Computed values

(11-20) K4ZnP2 surface (R-3m), 11.3 Å slab
functional: r2SCAN
ionization energy: 2.7 eV

InCu3O2 (R-3m), F atom occupying an O lattice site (F_{O}), 1-in-8 replacement
functional: revPBE
density of states within about 0.4 eV of the Fermi level: 0.166 states/eV per atom

δ′-niobium nitride
functional: BLYP
density of states within about 0.2 eV of the Fermi level: 0.208 states/eV per atom
mean Fermi velocity: 4.477 10⁵ m/s

lutetium tantalate (P2/c), Ir atom occupying a Ta lattice site (Ir_{Ta}), 1-in-4 replacement
functional: PBE
lattice constant a: 4.989 Å
lattice constant b: 5.723 Å
lattice constant c: 5.272 Å
mean distance from the doped site to its 6 nearest neighbours: 1.999 Å
change in volume per atom: -0.475 %

NbCrP (Pnma), Zr substituting for Nb, 25% Zr
functional: PBE
mean distance from the doped site to its 13 nearest neighbours: 2.861 Å

SnSi2Ge (Cm)
functional: LDA
volume: 23 Å³/atom

(001) WMo2 surface (Cmcm), 4.4 Å slab
functional: LDA
work function: 4.4 eV

polar orthorhombic hafnia (Pca2_1), Nb atom occupying a Hf lattice site (Nb_{Hf}), 1-in-8 replacement
functional: r2SCAN
net spin moment of the cell: 1 μB
largest spin moment on one atom: 0.464 μB

Na7Al3O8 (P-1), neutral Al-site vacancy (V_{Al}) (site 3 of 3), vs. pure elements, 36 atoms/cell
functional: MACE-MPA-0+D3(BJ) (machine-learned potential)
defect formation energy: 11.0 eV

(11-20) TaCu surface (R-3m), 5.5 Å slab
functional: PBEsol
remark: doubtful
density of states within about 0.2 eV of the Fermi level: 0.906 states/eV per atom

Cd2SSe (Cm)
functional: PBE
remark: doubtful
mean electronic relative permittivity: 7.524
long-wavelength refractive index (mean over directions): 2.743
observed: Cd2SSe (alloy, P63mc): refractive index = 2.35 (film, transmission)

Bi2Sb6SeS5Te6 (Pm)
functional: PBE+D3(BJ)
mean distance from Se to its 3 nearest neighbours: 2.857 Å
mean distance from S to its 3 nearest neighbours: 2.784 Å

GeSi2N4 (Pm), O atom occupying a N lattice site (O_{N}) (site 3 of 8), 1-in-16 replacement
functional: PBEsol
substitution energy: 0.0 eV

Hf3CN2 (C2/m), neutral Hf-site vacancy (V_{Hf}) (site 1 of 2), 30-atom simulation cell
functional: r2SCAN
mean outward shift of the defect site's first shell of neighbours: 0.112 Å
largest shift of a host atom: 0.129 Å

Ni2Cu3 (C2/m), (001) surface, 3.9 Å film
functional: PBEsol
density of states within about 0.2 eV of the Fermi level: 1.941 states/eV per atom

(110) half-Heusler LuNiSb surface, 4.4 Å slab
functional: PBEsol
surface energy: 1.4 J/m2